Calculations on interstitial Co in C (Fd-3m) (charge -1, no free-carrier scattering, 1e20 defects/cm³) with PBEsol (partly with r2SCAN force constants) + T-matrix and Boltzmann transport (remark: the same calculation in r2SCAN missed its lab check on dopants that give free carriers; from a small supercell, whose images affect the defect strongly) yield a κL at 200 K of 591 W/(m K), a κL at 400 K of 337 W/(m K) and a κL at 600 K of 307 W/(m K).
Calculations on Cd on Al's site in wurtzite AlN (P63mc) (charge -1, no free-carrier scattering, 1e20 defects/cm³, averaged over directions) with HSE06 (partly with r2SCAN force constants) + T-matrix and Boltzmann transport (remark: the same calculation in r2SCAN missed its lab check on dopants that give free carriers; the defect's scattering is probably a little low; from a small supercell, whose images affect the defect strongly) yield a κL at 200 K of 177 W/(m K), a κL at 400 K of 106 W/(m K) and a κL at 600 K of 76.5 W/(m K).
As measured, Ge (Fd-3m) has a thermal conductivity of 60 W/(m K) (300 K, handbook value). Calculations on Ge with PBEsol (partly with r2SCAN force constants) + Boltzmann transport (3- and 4-phonon and isotope scattering) (remark: the host's gap nearly or wholly closes in this functional; only informally compared with measurements) yield a κL at 200 K of 79.6 W/(m K), a κL at room temperature of 49.9 W/(m K), a κL at 400 K of 36.1 W/(m K) and a κL at 600 K of 22.4 W/(m K).
With PBEsol (partly with r2SCAN force constants) + T-matrix and Boltzmann transport, we obtain for arsenic at the silicon position (As_Si) in 3C-SiC (#216) (q = +1, defect density 1×10²⁰ cm⁻³, without phonon-carrier scattering) (remark: the same calculation in r2SCAN missed its lab check on dopants that give free carriers; the defect's scattering is probably a little low; may not be converged in the phonon mesh) a κL at 200 K of 369 W/(m K), a κL at 400 K of 188 W/(m K) and a κL at 600 K of 130 W/(m K).
Calculations on silicon at the zinc position (Si_Zn) in ZnInGaO4 (#160) (ordered structure, charge state +2, phonon-carrier scattering neglected, defect concentration 1×10²⁰ cm⁻³, directionally averaged) with r2SCAN + T-matrix and Boltzmann transport (remark: this method missed its lab check on dopants that give free carriers; the defect's scattering is probably a little low; the real, disordered material conducts heat much less well) yield a κL at 200 K of 27.6 W/(m K), a κL at 400 K of 13.4 W/(m K) and a κL at 600 K of 9.02 W/(m K).
Calculations on the tungsten interstitial (W_i) in Si (with 1 × 10²⁰ cm⁻³ of charge-neutral defects) with PBEsol (partly with r2SCAN force constants) + T-matrix and Boltzmann transport (remark: the same calculation in r2SCAN missed its lab check; from a small supercell, whose images affect the defect strongly) yield a κL at 200 K of 53.5 W/(m K), a κL at 400 K of 33.0 W/(m K) and a κL at 600 K of 24.8 W/(m K).
With HSE06 (partly with r2SCAN force constants) + T-matrix and Boltzmann transport, we obtain for phosphorus at the magnesium position (P_Mg) in MgO (q = +3, defect density 1×10²⁰ cm⁻³, without phonon-carrier scattering) (remark: the same calculation in r2SCAN missed its lab check on dopants that give free carriers; the defect's scattering is probably a little low) a κL at 200 K of 66.2 W/(m K), a κL at 400 K of 32.6 W/(m K) and a κL at 600 K of 21.5 W/(m K).
Calculations on sodium at the boron position (Na_B) in BN (#216) (q = -2, defect density 1×10²⁰ cm⁻³, without phonon-carrier scattering) with PBEsol (partly with r2SCAN force constants) + T-matrix and Boltzmann transport (remark: the same calculation in r2SCAN missed its lab check on dopants that give free carriers; the defect's scattering is probably a little low) yield a κL at 200 K of 607 W/(m K), a κL at 400 K of 299 W/(m K) and a κL at 600 K of 248 W/(m K).
With HSE06 (partly with r2SCAN force constants) + T-matrix and Boltzmann transport, we obtain for phosphorus at the aluminum position (P_Al) in alpha-Al2O3 (#167) (charge state +2, free-carrier scattering neglected, defect concentration 1 × 10²⁰ cm⁻³, directionally averaged) (remark: the same calculation in r2SCAN missed its lab check on dopants that give free carriers; the defect's scattering is probably a little low) a κL at 200 K of 60.6 W/(m K), a κL at 400 K of 23.6 W/(m K) and a κL at 600 K of 15.4 W/(m K).
As measured, In2O3 (Ia-3) has a thermal conductivity of 10 W/(m K) (300 K). With r2SCAN + Boltzmann transport (3- and 4-phonon and isotope scattering), we obtain for bixbyite In2O3 (#206) (remark: not checked against measurements) a κL at 200 K of 23.5 W/(m K), a κL at room temperature of 13.4 W/(m K), a κL at 400 K of 9.65 W/(m K) and a κL at 600 K of 6.34 W/(m K).
With HSE06 (partly with r2SCAN force constants) + T-matrix and Boltzmann transport, we obtain for chromium at the germanium position (Cr_Ge) in zinc-blende Ge0.5Si0.5 (ordered supercell, q = 0, 2 unpaired spins, defect density 1e20 cm⁻³) (remark: the same calculation in r2SCAN missed its lab check; leaves out scattering by the defect's spin or reorientation; from a small supercell, whose images affect the defect strongly; the real, disordered material conducts heat much less well) a κL at 200 K of 73.8 W/(m K), a κL at 400 K of 43.6 W/(m K) and a κL at 600 K of 32.8 W/(m K).
With HSE06 (partly with r2SCAN force constants) + T-matrix and Boltzmann transport, we obtain for Sb on Ga's site in beta-Ga2O3 (C2/m) (octahedral Ga site, charge +2, no free-carrier scattering, 1e20 defects/cm³, averaged over directions) (remark: the same calculation in r2SCAN missed its lab check on dopants that give free carriers; the defect's scattering is probably a little low) a κL at 200 K of 23.8 W/(m K), a κL at 400 K of 11.0 W/(m K) and a κL at 600 K of 7.25 W/(m K).
Calculations on manganese at the gallium position (Mn_Ga) in GaAs (charge state -1, 5 unpaired electrons, free-carrier scattering neglected, defect concentration 1 × 10²⁰ cm⁻³) with HSE06 (partly with r2SCAN force constants) + T-matrix and Boltzmann transport (remark: the same calculation in r2SCAN missed its lab check on dopants that give free carriers; the defect's scattering is probably a little low; leaves out scattering by the defect's spin or reorientation) yield a κL at 200 K of 47.1 W/(m K), a κL at 400 K of 25.1 W/(m K) and a κL at 600 K of 17.0 W/(m K).
Calculations on arsenic at the silicon position (As_Si) in β-Si3N4 (charge state +1, free-carrier scattering neglected, defect concentration 1 × 10²⁰ cm⁻³, directionally averaged) with PBEsol (partly with r2SCAN force constants) + T-matrix and Boltzmann transport (remark: the same calculation in r2SCAN missed its lab check on dopants that give free carriers; the defect's scattering is probably a little low; this method makes the pure crystal's conductivity far too high) yield a κL at 200 K of 138 W/(m K), a κL at 400 K of 72.4 W/(m K) and a κL at 600 K of 49.4 W/(m K).
Calculations on the arsenic interstitial (As_i) in zinc-blende BP (#216) (q = -1, defect density 1×10²⁰ cm⁻³, without phonon-carrier scattering) with HSE06 (partly with r2SCAN force constants) + T-matrix and Boltzmann transport (remark: the same calculation in r2SCAN missed its lab check on dopants that give free carriers; from a small supercell, whose images affect the defect strongly) yield a κL at 200 K of 217 W/(m K), a κL at 400 K of 109 W/(m K) and a κL at 600 K of 79.8 W/(m K).